DFT results

According to OFR2, V5Ge3 in I4/mcm has a net magnetic moment μ of 0.0 μB/atom. At the revPBE+D3 level, B2 Cs1 Nb1 O6 in Pmn21 shows a length of lattice vector a of 7.617 Å, a b-axis lattice constant of 4.037 Å and a unit-cell parameter c of 9.785 Å. As measured, it has a = 7.527, b = 3.988, c = 9.717 Å (diffraction, on the paper's own axes). At the DFT (PBE) level, monoclinic MoO2 in P21/c shows a spin moment per Mo atom of 0.00 μB. According to AM05, Ga3 Rh1 in P42/mnm has a length of lattice vector a of 6.460 Å and a unit-cell parameter c of 6.535 Å. In the lab, it shows a = 6.481, c = 6.527 Å (powder XRD). At the DFT (r2SCAN) level, inverse spinel CuFe2O4 in Imma shows a spin moment per Cu atom of 0.61 μB and a spin moment per Fe atom of 3.79 μB. At the BLYP level, alpha-SnSe in Pnma (remark: it relaxed far from the starting structure) shows a heat of formation of -0.4 eV per atom. Experiment gives SnSe (Pnma) a formation enthalpy of -88.6 kJ/mol. According to rev-vdW-DF2, As2 K3 S8 Sm1 in C2/c has a cell volume per atom of 27 Å³/atom. In the lab, it shows a volume of 27.49 Å³/atom (220 K, diffraction). At the hybrid DFT (HSE06) level, B2 TiCo in Pm-3m shows a modulus of elasticity in shear (isotropic) of 106 GPa, an orientation-averaged Young's modulus of 257 GPa, a polycrystalline Poisson's ratio ν of 0.208, a c11 of 272 GPa, a c12 of 83.9 GPa and a c13 of 83.9 GPa. In experiments on it, the shear modulus is 54 GPa, the Young's modulus is 143 GPa, the C11 is 203 GPa (rectangular parallelepiped resonance) and the C12 is 129 GPa (rectangular parallelepiped resonance).